Calculated properties

When tetragonal AlGaAg$_{2}$Te$_{4}$ (#82) is calculated with HSE06+D3, the calculated least direct gap is 1.81 eV, the density is 5.85 g/cm³ and the energy above competing phases is 1 meV/atom.

When the (100) facet of orthorhombic GaZn$_{2}$O$_{2}$N (#36) is calculated with r²SCAN, the ionization energy is 5.74 eV.

We ran r²SCAN on Ca4Al6O12S (I-43m) and found that its density is 2.47 g/cm³, its energy above competing phases is 11 meV/atom and its cohesive energy is 6.15 eV/atom.

When trigonal Ga$_{2}$MoTi$_{3}$ (#164) is calculated with r²SCAN, the width of the hyperbolic range of photon energy is 0.00 eV, the chroma C* is 1, the lightness L* is 79, the redness a* is 0.00, the yellowness b* is -1 and the least plasma energy over polarisations is 1.99 eV.

We ran r²SCAN on orthorhombic RuY$_{3}$Ge$_{2}$ (#62) and found that its net moment is 0.00 μB/atom.

We ran r2SCAN's bands fitted to HSE06's (with spin-orbit coupling) on orthorhombic PdNa$_{2}$O$_{2}$ (#71) and found that its band gap of the bands used, in HSE06 with spin-orbit coupling is 3.11 eV.

When tetragonal ordered ZnSe$_{0.2}$S$_{0.8}$ (#82) (bands: hse06, direction: fastest, kelvin: 300, field: 100, length: 50) is calculated with ensemble Monte Carlo (on r2SCAN's valleys corrected by HSE06), the mean velocity of electrons over their first 50 nm at 100 kV/cm is 2.32 10⁷ cm/s and the electron mobility along the field by Monte Carlo is 550 cm²/(V s).

We ran HSE06 with spin-orbit coupling where it matters, over all directions on monoclinic Sr$_{3}$Si$_{2}$As$_{4}$ (#15) and found that its mean electron mass is 0.41 m_e.

When tetragonal Sc$_{2}$N (#141) is calculated with r²SCAN, the energy of formation is -1.40 eV/atom.

We ran Meep, on r2SCAN on rhombohedral PdRu$_{3}$Nd$_{2}$ (#166) and found that its wire-grid extinction ratio at 248 nm is 26.7 dB and its wire-grid transmittance at 248 nm is 50 %.

We ran r2SCAN+U on monoclinic CrMgSrF$_{7}$ (#14) and found that its bulk modulus is 60 GPa.

We ran r2SCAN+rVV10 on Tl4As2S5 (Cm) and found that its energy of formation is -0.33 eV/atom.

We ran HSE on Ge2Te3 (C2/c) and found that its volume is 39.2 Å³/atom.

When orthorhombic ordered Sc$_{1.5}$Al$_{0.5}$N (#63) is calculated with r²SCAN, the volume is 14.2 Å³/atom.

When rhombohedral lanthanum tungsten nitride is calculated with harmonic phonons in HSE06 (as a correction to r2SCAN's), the mean phonon frequency by HSE06 is 361 cm⁻¹, the zero-point energy by HSE06 is 67.1 meV per atom, the lowest phonon among the waves that double the cell (negative if imaginary) by HSE06 is 76 cm⁻¹ and the top of the phonon spectrum by HSE06 is 1014 cm⁻¹.

When the (103) facet of tetragonal Al$_{2}$NiMn (#123) is calculated with r²SCAN, the surface energy is 1.80 J/m2.

When monoclinic VZn$_{2}$IO$_{7}$ (#7) is calculated with r²SCAN, the electronic permittivity by r2SCAN is 4.28.

We ran r²SCAN on orthorhombic In$_{5}$P$_{3}$S$_{3}$ (#25) and found that its calculated band gap is 1.14 eV.

We ran HSE on triclinic MoDyO$_{4}$Br (#2) (remark: 4f levels left out) and found that its calculated least direct gap is 3.23 eV.

When hexagonal perovskite MgBa$_{3}$Sb$_{2}$O$_{9}$ is calculated with r2SCANh, the calculated least direct gap is 4.82 eV, the calculated band gap with spin-orbit coupling is 4.82 eV, the density is 6.41 g/cm³ and the energy above competing phases is -66 meV/atom.

We ran r2SCAN+rVV10 on rhombohedral TcAg$_{2}$Cl$_{6}$ (#148) and found that its energy of formation is -0.91 eV/atom.

When dolomite-type SrSnB$_{2}$O$_{6}$ (#148) is calculated with r2SCANh, the volume is 11.8 Å³/atom. Measurements on it find a volume of 11.82 Å³/atom (diffraction).

We ran GGA-PBEsol on trigonal Ge$_{2}$Se$_{3}$ (#164) and found that its resistivity at 300 K of a square wire 8 nm wide is 57.8 μΩ cm.

We ran r²SCAN on orthorhombic Ga$_{6}$Pt$_{5}$Dy$_{3}$ (#71) and found that its density is 12.60 g/cm³, its energy above competing phases is -9 meV/atom and its states at Fermi level is 0.37 per eV per atom.